Crystal  Space group  Case  observed  Method  Remark  Computed bandgap [eV]
NaInS2  R3m  on the lattice of NaScS2  unstrained NaInS2 (R-3m): band gap = 2.3 eV  M06-SX  -  3.03
beta-HfNCl  -  -  band gap = 3.5 eV (β, indirect, approximate)  DFT-HSE06  -  3.33
YHfSbO6  P312  -  -  DFT-HSE06  -  5.11
LaYH4 (lanthanum yttrium hydride)  P4/mmm  superlattice with a 1 + 1 repeat  -  DFT-HSE06  -  0.00
CsGeFBr2  P21/m  -  -  vdW-DF2  -  2.67
Ag2Au4In  Cm  -  -  DFT-r2SCAN  -  0.00
In5Sb3Te3  Pmm2  -  -  sX-LDA  -  0.24
SnSb2Te4  R-3m  [1-100] axis strained uniaxially by -1.5%  -  rVV10  doubtful: the gap is so narrow that the bands may be crossed or inverted  0.12
Ti6MoWCo4  I4/mmm  -  -  HISS  -  0.00
V2Mn3 intermetallic  I4/mmm  -  -  PBEsol+SOC  -  0.00
AgAu5Zn2  I4/mmm  -  -  HISS  -  0.00
BaSrTa2N2Se4  I4mm  -  -  r2SCAN+rVV10  doubtful: the gap is so narrow that the bands may be crossed or inverted  0.07
Li7O2Cl3  I4/mmm  at the lattice parameters of Li7O2Br3  -  DD-RSH-CAM  -  8.07
TiPtS2Se2  Cm  -  -  HSE03  -  0.63
InGa2As3 (indium gallium arsenide)  P63mc  -  -  DFT-HSE06  -  0.66
Ca5Se4Te  I4/m  -3% equibiaxial strain in (001), other strain components zero  -  DFT-HSE06  -  2.65
Pb2CuS3 (lead copper sulfide)  Immm  -  -  DFT (LDA)  -  0.00
AlB2N3  I-4m2  (110) biaxial strain, ε = +2.25%  -  HSE12  -  4.60
Y3LuGa4  Cm  -  -  DFT-HSE06  -  0.00
Sc3GaN4 (scandium gallium nitride)  Cmmm  -  -  HSE12s  -  1.77
TiGaAl  P4/nmm  on the lattice of HfGaAl  -  DFT-HSE06  -  0.00
Ga5As4P  Imm2  -  Ga5As4P (alloy, F-43m): band gap = 1.62 eV (300 K)  HSEsol  -  1.67
BeZn3Te4 (beryllium zinc telluride)  P-43m  +3% equibiaxial strain in (001), other strain components zero  -  DFT-PBEsol  -  1.40
CsAg2Cl3  Immm  -  -  SCAN0  -  4.02
AgGa2AsTe2  I-4m2  -  -  DFT-HSE06  -  0.72
Nb3Ta4Mo intermetallic  P4/mmm  -  -  DFT-HSE06  -  0.00
MgInAlSe4 (magnesium indium aluminum selenide)  I-4  +1.5% equibiaxial strain in (110), other strain components zero  -  MVS  -  2.97
α-Ca  -  [111] axis strained uniaxially by -1.5%  unstrained Ca (fcc, Fm-3m): band gap = 0 eV (a metal, no gap)  HSEsol  -  0.00
CrHfAs2 (chromium hafnium arsenide)  P-3m1  (0001) biaxial strain, ε = -2%  -  PBEsol+DMFT  -  0.00
Mg2ScZn intermetallic  F-43m  -  -  HISS+SOC  -  0.00
BiMoN3  Cmcm  -3% biaxial strain in the (001) plane  -  HISS  -  1.24
In2TiF6  C2/m  +4.5% shear strain between [001] and [010]  -  DFT-HSE06  -  2.18